Calculated properties

InSnSb2 (space group R-3m) | DFT-r2SCAN | theoretical bandgap: 0.00 eV
Ca6Se3S2 (space group C2/m) | DFT-r2SCAN (remark: doubtful) | hole conductivity effective mass (directional harmonic mean): 1.947 mₑ
BaSiF6 (space group Fm-3m), +1.5% (001) biaxial strain | DFT (LDA) | theoretical bandgap: 6.61 eV
2H delafossite CuAlO2 | DFT-PBEsol | average volume per atom: 9.9 Å^3/atom; vs experiment: volume = 9.99 Å³/atom (diffraction)
KLi2Bi (space group Pmmn) | DFT-HSE06 | theoretical bandgap: 0.76 eV
CsLuGaF7 (space group Amm2) | DFT-HSE06 | theoretical Eg^dir: 6.984 eV
Sr2Ag (space group I4/mcm) | PET-OMat-S (machine-learned potential) (remark: without LO-TO splitting) | highest-frequency Γ mode without LO–TO splitting: 107 1/cm
BaPb3O4 (space group I4mm), +1.5% uniaxial deformation along [100], cell otherwise fixed | r2SCAN+rVV10 | theoretical Eg^dir: 2.215 eV
linzhiite (FeSi2), uniaxial strain ∥ [001]: +1% | PET-OMat-S (machine-learned potential) | average volume per atom: 12.6 Å^3/atom; vs experiment: unstrained FeSi2 (P4/mmm): volume = 12.47 Å³/atom (diffraction)
Ti3Mo2Cu (space group P4/mmm) | optPBE-vdW | average volume per atom: 15.6 Å^3/atom
ε-TiO, -1.6% (10-10) biaxial strain | DFT-HSE06 | theoretical bandgap: 0.00 eV
LiCd2GaTe4 (space group I-42m) | DFT-HSE06 | enthalpy of formation: -0.67 eV atom⁻¹
MnRu2Sn (space group R-3m) | rev-vdW-DF2 | electronic density of states near the Fermi level (within about 0.4 eV): 0.644 states/eV per atom | maximum site-projected spin moment: 3.122 μ_B; vs experiment: MnRu2Sn (Fm-3m): ordered moment = 3.4 μB (for Mn, 15 K, neutron powder diffraction)
Ti2SSeTe2 (space group P3m1) | r2SCAN+rVV10 (remark: without LO-TO splitting) | highest-frequency Γ mode without LO–TO splitting: 342 1/cm
TiAlAg2 (space group Cmcm) | PET-OMat-S (machine-learned potential) | elastic Debye temperature θD: 311.2 K
NiCu3In2 (space group P-3m1) | DFT-PBEsol | average volume per atom: 14.1 Å^3/atom
1T-PdSe2, under +2.25% shear between [0001] and [1-100] | DFT (LDA) (remark: without LO-TO splitting) | highest-frequency Γ mode without LO–TO splitting: 233 1/cm; vs experiment: unstrained PdSe2 (orthorhombic puckered pentagonal layered, Pbca): highest zone-centre phonon = 271.5 cm⁻¹ (300 K, Raman)
YAgOSe (space group R-3m) | DFT-r2SCAN | electron effective mass m*: 0.35 mₑ
HfVF6 (space group Fm-3m) | DFT-PBEsol | min. optical phonon freq. at Γ (imag. as negative): 31.56 1/cm
MgHg2ZnSe4 (space group R3m), uniaxial strain ∥ [0001]: +2.4% | r2SCAN+SOC | total energy per atom referenced to zero strain: 3.227 meV per atom | uniaxial normal stress (compression negative): 1.637 GPa
ZrHfSe2Te2 (space group P2/m) | rev-vdW-DF2 | average volume per atom: 28.3 Å^3/atom
YAsO3 (space group R3m) | HSE06+BSE | binding energy Eb of the lowest-energy direct exciton: 0.913 eV | EX (lowest bright state): 4.869 eV | refractive index at 589 nm including excitonic effects: 1.966
TiAg2 (space group Cmcm) | PET-OMat-S (machine-learned potential) (remark: not the ground state) | average volume per atom: 17.2 Å^3/atom
ZrTi2Co6Ge3 (space group Immm) | DFT-r2SCAN | enthalpy of formation: -0.49 eV atom⁻¹
K2Li4LaAcAs4 (space group C2/m) | DFT-PBEsol | unit-cell parameter a: 18.80 angstrom | b: 4.462 angstrom | cell length c: 7.734 angstrom | density: 4.333 g cm⁻³ | average distance from each atom to its closest neighbor: 2.799 angstrom | angle between the a and c axes of the conventional cell: 114.3 deg
AuCuHgGeS4 (space group I-4), on the lattice of AuCuHgSiS4 | DFT-r2SCAN (remark: doubtful: the gap is so narrow that the bands may be crossed or inverted) | theoretical bandgap: 0.03 eV
Mg4SSe2Te (space group P-4m2), uniaxial strain ∥ [110]: +0.8% | DFT-r2SCAN | theoretical bandgap: 2.60 eV
Ti2PtAu (space group P4/mmm), in the Ti2PtPd lattice | LDA (VWN) | theoretical bandgap: 0.00 eV
CaRhAg (space group Imma) | DFT-PBEsol | electronic density of states near the Fermi level (within about 0.2 eV): 0.732 states/eV per atom | G_VRH: 42.05 GPa | Hill-averaged Young's modulus: 110.9 GPa | ħω_p (directional average): 3.793 eV | product of resistivity and electron mean free path, averaged over directions: 13.88 10⁻¹⁶ Ω m² | Voigt-Reuss-Hill Poisson ratio ν_VRH: 0.319
HfMnAu4 (space group P4/mmm), under an applied pressure of 16 GPa | DFT-HSE06 | theoretical bandgap: 0.00 eV
Pt4GeSi (space group P4/mmm) | DFT-PBEsol | average volume per atom: 15.9 Å^3/atom
Al8P4As3Sb (space group P3m1), -2.25% uniaxial strain along [11-20], other dimensions held | SevenNet-0 (machine-learned potential) | min. optical phonon freq. at Γ (imag. as negative): 30.95 1/cm